Simulation summary

Mg4ZnO5 (R-3m), at 12 GPa
functional: DD-PBE0
computed Eg (direct): 7.056 eV

RbIO3 (R3m), keeping the CsIO3 lattice
functional: vdW-DF3-opt2
computed Eg (direct): 2.829 eV
experiment: unstrained RbIO3 (R3m): band gap 4.0 eV (powder)

MgZn2Te3 (P3m1)
functional: PBEsol
computed Eg (direct): 1.324 eV

Ge2Si (Imm2)
functional: HSEsol
computed Eg (direct): 1.564 eV

LiVPtZn (F-43m), keeping the LiNbPtZn lattice
functional: revM11
computed Eg (direct): 4.796 eV

3R beta-CuCNS
functional: evGW0@r2SCAN
computed Eg (direct): 3.594 eV
experiment: CuCNS (rhombohedral beta-CuCNS, R3m): smallest direct gap 3.84 eV (film, UV-vis absorption)

B2 SrTe
functional: PBE0
computed Eg (direct): 1.721 eV
experiment: SrTe (Fm-3m): smallest direct gap 3.6 eV (optical spectroscopy)

Sr4As2ClBr (P2/m)
functional: HISS
computed Eg (direct): 2.244 eV

LaAgOSe (P4/nmm)
functional: DD-RSH-CAM
computed Eg (direct): 2.617 eV

ordered Al0.25In0.25Ga0.5As0.75Sb0.25 (Amm2), under biaxial strain of +4.5% in the (001) plane
functional: HISS+SOC
computed Eg (direct): 0.407 eV
E(ε) − E(0): 34.00 meV/atom
average in-plane stress (tensile positive): 4.605 GPa

KMg4SbBi2 (P4/mmm), +1.6% axial strain in the [001] direction
functional: r2SCAN
computed Eg (direct): 1.257 eV

3R-MoSSe (R3m), at 6 GPa
functional: GFN1-xTB (tight binding)
remark: doubtful: it relaxed to a cell whose proportions differ from the given one's by over 8%
computed Eg (direct): 1.550 eV